Measurements on unstrained SrNbO3 (Pnma) find a volume of 13.07 Å³/atom (diffraction). PET-OMAD-S (machine-learned potential) predicts that cubic perovskite SrNbO3 (Pm-3m) (+1.6% uniaxial strain along [111]) has a mean atomic volume of 13 Å3/atom.

PET-MAD-S 1.6 (machine-learned potential) predicts that Pd2YSi2 (I4/mmm, No. 139) has a mean atomic volume of 17 Å3/atom.

DFT (PBE) gives TiSnBa2O6 (Pmm2, No. 25) (at 3 GPa) a mean atomic volume of 14 Å3/atom.

When SrSnO3 (Pnma) at ambient pressure is measured, the volume is 13.07 Å³/atom (diffraction). PET-OMat-S (machine-learned potential) predicts that cubic strontium stannate (at 5 GPa) has a mean atomic volume of 13 Å3/atom.

MACE-MPA-0 (machine-learned potential) gives CdZnW2O8 (P2) (-3% biaxial strain in the (001) plane) a mean atomic volume of 12 Å3/atom.

Measurements on SnCu (P63/mmc) find a volume of 19.33 Å³/atom (diffraction). LAK predicts that SnCu (R-3m) has a mean atomic volume of 20 Å3/atom.

RPBE gives B2 rhodium aluminide (Pm-3m, No. 221) a mean atomic volume of 14 Å3/atom.

When unstrained WS2 (P63/mmc) is measured, the volume is 17.68 Å³/atom (diffraction). PET-MAD-S 1.6+D3(BJ) (machine-learned potential) predicts that WS2 (P63/mmc) (-1.2% biaxial strain in the (0001) plane) has a mean atomic volume of 18 Å3/atom.

As measured, unstrained AlBaGeH (P3m1) has a volume of 21.32 Å³/atom (300 K, diffraction). CHGNet 0.3.0 (machine-learned potential) predicts that AlBaGeH (P3m1, No. 156) (-1.5% uniaxial strain along [0001]) has a mean atomic volume of 22 Å3/atom.

In the lab, CdTe (F-43m) shows a volume of 34.01 Å³/atom (diffraction). DFT (PBE) gives NaCl-type cadmium telluride a mean atomic volume of 29 Å3/atom.

PET-OMat-S (machine-learned potential) predicts that GeSi6C7 (I-4m2, No. 119) has a mean atomic volume of 11 Å3/atom.

PET-OMAD-S (machine-learned potential) predicts that Na5Cl3I2 (C2/m, No. 12) (-1% biaxial strain in the (001) plane) has a mean atomic volume of 26 Å3/atom.

PET-OMAD-S (machine-learned potential) gives ZnHgS2 (P4/mmm, No. 123) a mean atomic volume of 18 Å3/atom.

LAK predicts that AlYIn2N4 (Cm, No. 8) has a mean atomic volume of 15 Å3/atom.

DFT-LDA gives SnCdO2 (P4mm, No. 99) a mean atomic volume of 16 Å3/atom.

PW91 predicts that zinc-blende aluminum phosphide has a mean atomic volume of 21 Å3/atom.

PET-OMAD-S (machine-learned potential) gives TiZrBa2O6 (P4mm, No. 99) (-1% biaxial strain in the (001) plane) a mean atomic volume of 14 Å3/atom.

DFT (PBE) predicts that Ge3C (P-4m2, No. 115) (+1% uniaxial strain along [100]) has a mean atomic volume of 18 Å3/atom.

DFT (PBEsol) predicts that Ta3ZrSi4C8 (I-4m2, No. 119) has a mean atomic volume of 12 Å3/atom.

DFT (PBE) predicts that Zr4HfSe10 (I4/m, No. 87) has a mean atomic volume of 24 Å3/atom.

DFT (PBE) predicts that Zr6CN3 (R3) (+0.75% uniaxial strain along [0001]) has a mean atomic volume of 15 Å3/atom.

Experiment gives Fe3Si (Fm-3m) a volume of 11.24 Å³/atom (diffraction). TPSS predicts that Fe3Si (Fm-3m) has a mean atomic volume of 11 Å3/atom.

DFT (PBEsol) gives ZrTiN2 (C2/m) a mean atomic volume of 11 Å3/atom.

optB88-vdW predicts that WNb (Pm-3m, No. 221) (at 12 GPa) has a mean atomic volume of 16 Å3/atom.